DFT results

When rutile TiO2 (P42/mnm) (+1% biaxial strain in (001), no Poisson relaxation) is calculated with DFT-LDA, the strain energy E_s is 3.194 meV/atom and the mean in-plane stress σ_∥ (positive = tensile) is 4.842 GPa.
When Hf2ZrTi3N6 (Cm) is calculated with DFT (PBEsol), the average volume per atom is 10.5 Å³ per atom.
When hexagonal HfB2 (+1.6% [0001] uniaxial strain) is calculated with DFT (PBEsol), the DOS within ~0.2 eV of E_F is 0.099 states/eV per atom, the strain energy E_s is 3.019 meV/atom and the axial stress under uniaxial loading (tensile positive) is 6.449 GPa.
We ran r2SCAN meta-GGA on GeSi3 (P-4m2) (+3.6% (100) biaxial strain) and found that its softest optical mode frequency at q = 0 (negative if unstable) is 141.4 cm^-1.
When C15 ZrW2 (-2.4% (001) biaxial strain) is calculated with MACE-MPA-0 (machine-learned potential), the average volume per atom is 18.4 Å³ per atom. In the lab, unstrained ZrW2 (Fd-3m) shows a volume of 18.36 Å³/atom (diffraction).
We ran optB88-vdW on CSnO4 (C2) and found that its calculated minimum direct band gap is 1.607 eV.
We ran DFT-LDA on MgAuP (P-62m) and found that its C33 is 141.5 GPa and its C44 is 7.12 GPa.
When ZrSnPt2S8 (C2/m) is calculated with GFN1-xTB (tight binding), the CBM effective mass is 0.52 m0.
When MnFePd3Ni3 (Amm2) (+1.5% (001) biaxial strain) is calculated with RPBE, the magnetic moment is 1.22 Bohr magnetons per atom.
We ran DFT (PBE) on GeSi5 (P3m1) (+2% biaxial strain in the (0001) plane) and found that its average volume per atom is 21.7 Å³ per atom.
We ran DFT (PBE) on Fe2Co3Pt3 (P-4m2) (applied [001]–[100] shear of +4.5%) and found that its magnetic moment is 1.48 Bohr magnetons per atom.
We ran MACE-MPA-0 (machine-learned potential) on ZrSi3C4 (P3m1) (remark: without LO-TO splitting) and found that its highest Γ-point phonon frequency is 779 cm^-1.
When CaMgZnN2 (P2/c) (in the unit cell of SrMgZnN2) is calculated with DFT (PBE), the average nearest-neighbor distance is 2.244 Å and the first-shell ⟨d⟩ at the Ca site is 2.800 Å.
We ran DFT (PBEsol) on Cs2HfI6 (Fm-3m) (remark: without LO-TO splitting) and found that its highest Γ-point phonon frequency is 151 cm^-1.
We ran optB88-vdW on TaNb4N5 (C2/m) and found that its ΔH_f is -1.37 eV per atom.
We ran DFT (PBEsol) on orthorhombic perovskite LaScO3 (+2% biaxial strain in (001), no Poisson relaxation) and found that its CBM effective mass is 1.32 m0.
We ran r²SCAN+D4 on tetragonal BiOBr (P4/nmm) and found that its average volume per atom is 21.1 Å³ per atom. As measured, it has a volume of 20.64 Å³/atom (diffraction).
We ran MACE-MPA-0+D3(BJ) (machine-learned potential) on CdZnSSe (P3m1) (at 6 GPa) and found that its softest optical mode frequency at q = 0 (negative if unstable) is 38.16 cm^-1.
We ran DFT-LDA on Ge2SbAlTe5 (P3m1) (P3m1 chemical order, 40% hetero-pairs) (remark: doubtful: it includes the strain energy of another functional's geometry) and found that its ΔE relative to the P3m1 ordered structure (20% unlike pairs) is 12.74 meV/atom.
We ran DFT (PBEsol) on CaCu5-type LaCu5 (P6/mmm) and found that its average volume per atom is 15.1 Å³ per atom.
We ran DFT (PBEsol) on PbSi5N8 (R-3m) (+1.5% (0001) biaxial strain) (remark: doubtful) and found that its ε_∞ (isotropic average) is 6.435.
When InGa3Se4 (P3m1) is calculated with PBE+D3(BJ), the reciprocal of the direction-averaged inverse hole effective mass is 0.171 m0.
We ran PW91 on Hg4TeSe2S (P-42m) and found that its Hill shear modulus is 12.89 GPa, its Hill-averaged Young's modulus is 35.38 GPa, its C12 is 40.57 GPa, its C33 is 56.15 GPa, its C44 is 19.53 GPa and its transverse acoustic velocity v_T in polycrystalline form is 1.328 km s⁻¹.
We ran DFT-LDA on YB3O6 (Ibam) (+1.2% (100) biaxial strain) and found that its calculated band gap is 4.71 eV.